Compound; Space group; System; Theory; Remark; Result; expt.
FePd15Sn4; P4/mmm; -; r2SCAN+SOC; -; "MAE per unit volume -0.28 MJ/m³; magnetic anisotropy ΔE -0.54 meV per magnetic atom"; -
Cu3Ca/amorphous SiO2; -; -; DFT (r2SCAN); "a learned potential made the glass; the effective work function missed its lab check"; W_sep (unrelaxed) 1.880 J/m2; -
Mg3FeO6; R-3; -; hybrid DFT (HSE06); -; computed energy gap 0.21 eV; -
Ca2MgWN4; Pmn21; -; DFT (r2SCAN); -; effective mass of the electron polaron 2.3 m_e; -
Ba2MnS3; Pnma; -; DFT (r2SCAN); -; Néel temperature T_N 25 K; Néel temperature = 21.1 K (the upper of two magnetic transitions, from susceptibility and heat capacity, on a single crystal)
Ba5Sb2O2; P4/mmm; -; HSE06+SOC; -; "thermoelectric power of the undoped crystal parallel to the a axis at 300 K 478 μV K⁻¹; intrinsic Seebeck coefficient along the c axis at 300 K -766 μV K⁻¹"; -
Ba2CuMgMo2F14; C2/c; -; r2SCAN+U; -; formation energy relative to the convex hull 38 meV/atom; -
CuCr2WO8; Cmmm; -; DFT (r2SCAN); -; "magnon stiffness 594 meV Å²; exchange constant A 5.8 pJ/m"; -
Sc2MoFe3; P63/mmc; -; r2SCAN+SOC; -; "MAE per unit volume -0.065 MJ/m³; magnetic anisotropy ΔE -0.012 meV per magnetic atom"; -
Ta3N5(001) [Cmcm]/GeSb2Te4(0001) [R-3m] interface; -; -; r2SCAN+rVV10 with HSE06 band edges; this method missed its lab check; conduction band offset E_c(Ta3N5) − E_c(GeSb2Te4) 1.65 eV; -
IrSb2; P21/c; C_{Sb} defect, 4e Wyckoff site, (x, y, z) = (0.16, 0.64, 0.32); hybrid DFT (HSE06); -; "donor level (+1/0) above E_v 0.43 eV; donor ionization energy (+1/0) 0.33 eV"; -
RbVO(PO4); P212121; at 600 K; r2SCAN+U; -; a-axis phonon thermal conductivity κ_ph 0.86 W/(m·K); -
tetragonal scheelite BiVO4; I41/a; Cr on V's site; r2SCAN with HSE06 band edges; further charges may be stable; "ZPL for capture of a valence-band hole (initial charge state -1) 1.95 eV; reorganization energy for hole capture by the q = -1 defect 0.84 eV; mean phonon energy ħω for hole capture at q = -1 72 meV; E_em (radiative h⁺ capture, initial charge -1) 1.10 eV; full width at half maximum of the emission band at 300 K for hole capture at charge -1 0.62 eV"; -
Ni5AuZn4; P4/mmm; -; DFT (r2SCAN); -; "principal component of the electric field gradient at the gold site 2.26 ×10²¹ V/m²; asymmetry parameter η of the Au EFG tensor 0.00; absolute value of the nuclear quadrupole coupling constant of gold 29.9 MHz; position of the highest-frequency peak in the gold NQR spectrum 15.0 MHz"; -
Sr2CuO3 (distrontium cuprate); Immm; Cu 2p XPS peak, reference: copper, in space group 225; DFT (r2SCAN); Divalent Cu's line probably comes out about 2 eV too low, so even the shift's sign may be wrong; "core-level-to-VBM binding energy difference 931.98 eV; core-level shift -0.72 eV; core-hole screening contribution to the binding energy shift -0.86 eV"; -
MnAuTe2; R-3m; Au-197 Moessbauer spectrometry; r2SCAN+rVV10; -; "electric quadrupole splitting at the gold nucleus -4.35 mm/s; principal component of the electric field gradient at the gold site -41.0 ×10²¹ V/m²; asymmetry parameter η of the Au EFG tensor 0.00"; -
NiAl(110) on an α-silicon nitride-structured Si3N4(10−10) substrate; -; -; r2SCAN+rVV10; this method failed its lab check; "ideal work of separation 1.79 J/m2; min(W_sep, 2γ_metal) 1.79 J/m2; contact angle (CA) 93 °"; -
FeNiP; P4/nmm; -; r2SCAN+SOC; -; "iron orbital moment m_orb for S ∥ c 0.044 μ_B; Fe orbital moment for magnetization along the a axis 0.035 μ_B"; -
Mo2SeS3; P3m1; electrons; HSE06+SOC; -; "maximum power factor per unit relaxation time (PF/τ) for Seebeck magnitudes ≥ 100 μV/K at 300 K 8.7 ×10¹⁰ W/(m K² s); maximum power factor per unit relaxation time (PF/τ) for Seebeck magnitudes ≥ 100 μV/K at 600 K 24 ×10¹⁰ W/(m K² s)"; -
Rb2IrO2F4; C2/m; -; DFT (r2SCAN); -; "Ir-projected spin moment magnitude from a calculation with spin-orbit coupling 0.16 μ_B; O-projected spin moment magnitude from a calculation with spin-orbit coupling 0.13 μ_B"; -
Ba2NbO4; P21/c; -; DFT (r2SCAN); -; "Ba 5p orbital occupancy per atom 5.9; occupied Ba 5p band centre relative to the VBM -13.48 eV; Nb 4d orbital occupancy per atom 2.9; occupied Nb 4d band centre relative to the VBM -5.24 eV; O 2p orbital occupancy per atom 5.0; occupied O 2p band centre relative to the VBM -4.55 eV"; -
Y4Zr; I4/m; -; DFT (r2SCAN); -; "principal component of the electric field gradient at the yttrium site 3.93 ×10²¹ V/m²; asymmetry parameter η of the Y EFG tensor 0.45; principal component of the electric field gradient at the zirconium site -1.20 ×10²¹ V/m²; asymmetry parameter η of the Zr EFG tensor 0.24; absolute value of the nuclear quadrupole coupling constant of zirconium 5.11 MHz; position of the highest-frequency peak in the zirconium NQR spectrum 1.51 MHz"; -
SmVO3; P21/c; -; r2SCAN+U; -; effective mass of electrons 6.30 m_e; -
SnS/PbBi2Te4 van der Waals heterostructure; -; -; HSE06 with a spin-orbit shift; unreliable, as it has next to no gap; "computed energy gap of PbBi2Te4 0.449 eV; computed energy gap of SnS 2.126 eV"; -